DFT results

rigid-ion Morse (force field) gives cubic BaZrO3 in Pm-3m (+0.75% biaxial strain parallel to (001)) a volume per atom of 15.0 Å³ per atom. When unstrained BaZrO3 (Pm-3m) is measured, the volume is 14.73 Å³/atom (diffraction).
DFT (PBEsol) predicts that YCuOS in Pmm2 (+0.8% biaxial strain parallel to (001)) (remark: doubtful) has a lattice strain Δd/d0 of the (001) planes of -0.720 %.
DFT (PBE) predicts that AlNbO4 in P-4m2 (remark: doubtful) has a conduction-band effective mass of 0.72 m_e.
SCAN gives Ga2AsSb in Pmm2 (+2.4% biaxial strain parallel to (100)) a theoretical band gap Eg of 0.00 eV. In the lab, unstrained GaAs0.5Sb0.5 (alloy, F-43m) shows a band gap of 0.81 eV.
DFT (PBEsol) predicts that Cu4In3GaO8 (copper indium gallium oxide) in P2/m (at p = 6 GPa) has a volume per atom of 12.4 Å³ per atom.
DFT (PBE) gives CuSn3O4 (copper tin oxide) in P4/mmm a volume per atom of 17.5 Å³ per atom.
MACE-MPA-0 (machine-learned potential) gives Ge a volume per atom of 23.4 Å³ per atom. Experimentally, it has a volume of 22.63 Å³/atom (diffraction).
HSE06@PBE predicts that defect chalcopyrite ZnGa2Se4 in I-4 (sheared by +0.75% between the [110] and [001] axes) has a theoretical band gap Eg of 2.35 eV. As measured, unstrained ZnGa2Se4 (defect chalcopyrite, I-4) has a band gap of 2.2 eV (298 K, approximate).
MACE-MPA-0 (machine-learned potential) gives LaIr3Ge2 (lanthanum iridium germanide) in P6/mmm (+3% uniaxial strain parallel to [1-100]) a strain energy Es of 11.71 meV atom⁻¹ and a uniaxial tensile stress (negative in compression) of 6.804 GPa.
MACE-MPA-0 (machine-learned potential) predicts that BaAl2HfO6 (barium aluminum hafnium oxide) in P21/m has a volume per atom of 14.3 Å³ per atom.
RPBE gives Li8Te3O in Pm-3m a theoretical minimum vertical band gap of 1.769 eV.
DFT (PBE) predicts that chalcopyrite CuGaSe2 in I-42d (+3% (001) biaxial strain, out-of-plane dimension fixed) has a mean nearest-neighbour distance of 2.500 angstrom, a shortest Ga–neighbor distance in the first coordination shell of 2.520 angstrom and a distance from Ga to its farthest first-shell neighbor of 2.520 angstrom.
PET-OMat-S (machine-learned potential) gives ScRh6C2S2 in Pm a volume per atom of 13.8 Å³ per atom.
PET-OMAD-S (machine-learned potential) gives InAl2AsP2 in Cm a Debye temperature derived from elastic moduli of 359.4 K.
GFN1-xTB (tight binding) gives GeSi2 in C2/m (+3% biaxial strain parallel to (001)) (remark: without LO-TO splitting) a maximum zone-center phonon frequency (no LO-TO splitting) of 397 cm^-1.
revPBE gives La4Ni3O10 (lanthanum nickel oxide) in I4/mmm (+1.5% uniaxial strain parallel to [001]) a mean density of states in a window of roughly ±0.4 eV centred on EF of 0.239 states/eV per atom.
GW (G₀W₀@PBEsol) predicts that WMoS3Se in P3m1 (+2% (0001) biaxial strain, out-of-plane dimension fixed) has a theoretical band gap Eg of 1.12 eV.
MACE-MPA-0 (machine-learned potential) gives AgSbSeTe in P3m1 (remark: without LO-TO splitting) a maximum zone-center phonon frequency (no LO-TO splitting) of 139 cm^-1.
DFT (PBEsol) gives CoZnSe2 (cobalt zinc selenide) in Cm a maximum local spin moment of 1.764 μ_B.
PET-OMAD-S (machine-learned potential) gives cubic perovskite RbPbI3 a compression modulus of 17 GPa.
DFT-LDA gives CaSnO3 (calcium tin oxide) in R3m (at p = 16 GPa) an a of 5.480 angstrom, a lattice parameter c of 6.814 angstrom, a mass density of 5.813 g/cm3, a mean nearest-neighbour distance of 2.029 angstrom, a shortest O–neighbor distance in the first coordination shell of 1.933 angstrom and a distance from O to its farthest first-shell neighbor of 1.974 angstrom. Experimentally, CaSnO3 (perovskite type, Pnma) at ambient pressure has a density of 5.572 g/cm³ (X-ray cell volume).
r²SCAN+rVV10 gives Ge2Si3C3Sn2 in P3m1 a mean density of states in a window of roughly ±0.2 eV centred on EF of 0.141 states/eV per atom.
rev-vdW-DF2 predicts that Ge2BiSbTe5 in R3m (-1.5% biaxial strain parallel to (0001)) has a strain energy Es of 3.661 meV atom⁻¹ and an average in-plane stress (tensile positive) of -1.196 GPa.
PET-OMat-S (machine-learned potential) gives the Zr-Zn compound ZrZn in Pm-3m (remark: without LO-TO splitting) a maximum zone-center phonon frequency (no LO-TO splitting) of 172 cm^-1.
DFT (PBE) predicts that HfZrSi2 in P21/m has a volume per atom of 17.5 Å³ per atom.
SevenNet-0 (machine-learned potential) predicts that Sc6InN7 in R-3m (+2% biaxial strain in the (0001) plane) has a strain energy Es of 10.54 meV atom⁻¹ and an average in-plane stress (tensile positive) of 7.168 GPa.
PET-OMAD-S (machine-learned potential) predicts that Cu4S2SeTe in R3m has a formation energy per atom of -0.13 eV/atom.
DFT (PBE) predicts that Pb3HgS2Te2 in P4/mmm has an a of 4.313 angstrom, a lattice parameter c of 13.14 angstrom, a mass density of 7.755 g/cm3 and a mean nearest-neighbour distance of 3.032 angstrom.
HSE06 hybrid DFT predicts that BaTiO3 (barium titanium oxide) in Amm2 has a theoretical minimum vertical band gap of 4.413 eV. Measurements on BaTiO3 (P4mm) find a smallest direct gap of 3.05 eV (298 K, optical absorption).
DFT (PBEsol) predicts that ZrTiSi2 (zirconium titanium silicide) in P21/m (+2% biaxial strain parallel to (100)) has a distance from Zr to its farthest first-shell neighbor of 2.848 angstrom and a lattice strain Δd/d0 of the (100) planes of -1.020 %.
DFT (PBE) predicts that Ce2Al2GeSi in Imm2 (+2% uniaxial strain parallel to [001]) has a DOS spin polarization near EF of 78.31 %, a maximum local spin moment of 0.715 μ_B, a strain energy Es of 3.178 meV atom⁻¹ and a uniaxial tensile stress (negative in compression) of 2.303 GPa.
AM05 gives paraelectric LiNbO3 (+0.5% biaxial strain parallel to (0001)) a theoretical minimum vertical band gap of 2.492 eV. Experimentally, unstrained LiNbO3 (R3c) has a smallest direct gap of 4.3 eV (single crystal, 298 K, direct transition).